Computed values

crystal	symmetry	case	functional	remark	calculated energy band gap [eV]	experiment
AlLiNa2I4	I4/mmm, #139	-	HISS+SOC	-	1.81	-
Zr3GeO8	P-43m	-	PBE0	-	6.47	-
TiHf2SiO8	I-4m2, #119	-	PBEsol+DMFT	-	5.37	-
Hf2PTe2	C2/m, #12	-	HISS	-	0.00	-
SrTe	P63/mmc, #194	-	evGW@r2SCAN	-	3.66	SrTe (Fm-3m): smallest direct gap 3.6 eV (optical spectroscopy)
NiCoPd2Ca2P4	C222, #21	-	optB88-vdW	-	0.00	-
Al2RuTi3	P4/mmm, #123	-	mBEEF	-	0.00	-
Zr4Si3GeTe2Se2	Fmm2	-	PBEsol	-	0.00	-
monoclinic LaS2	-	-	r²SCAN	-	0.93	-
Li2InGaSe4	I-4	-	SCAN+rVV10	-	2.34	-
VTi3C2Si2	Pm, #6	-	HSEsol+SOC	-	0.00	-
Ga2Te2S	Cc, #9	-	HSE06	-	2.16	-
CdLi2GeSe2Te2	Fmm2, #42	+1% biaxial strain parallel to (010)	HSE06	-	1.40	-
Cu2PtNb	P4/mmm, #123	-	HSE06	-	0.00	-
Cr4MnCdSe8	F-43m, #216	-	r²SCAN	-	0.73	-
AlN	P42/mnm, #136	under uniaxial strain of +1.5% in the [110] direction	r²SCAN	-	4.45	unstrained AlN (P63mc): band gap 6.02 eV
Rb2LaBiTe3S	Pm	-	LDA	-	1.45	-
BiK2Cs	Fm-3m, #225	-	DD-RSH-CAM	-	0.87	-
ScSeF	C2/m, #12	+0.75% biaxial strain parallel to (001)	GW (G0W0@r2SCAN)	-	3.32	-
CuSbSn	F-43m	-	BLYP	-	0.00	-
fluorite-type CoSi2	Fm-3m	-	HSE06	-	0.00	-
WO3	Pbcm, #57	-	HSE06	-	2.69	WO3 (phase not stated): band gap 2.8 eV (orthorhombic)
TaBaNO2	P4mm, #99	-	HSE06	doubtful: two programs disagree under PBEsol	2.60	TaBaNO2 (cubic perovskite, Pm-3m): band gap 1.8 eV (powder, diffuse reflectance)
Cd4MgS5	R3m, #160	-	r²SCAN	-	1.80	-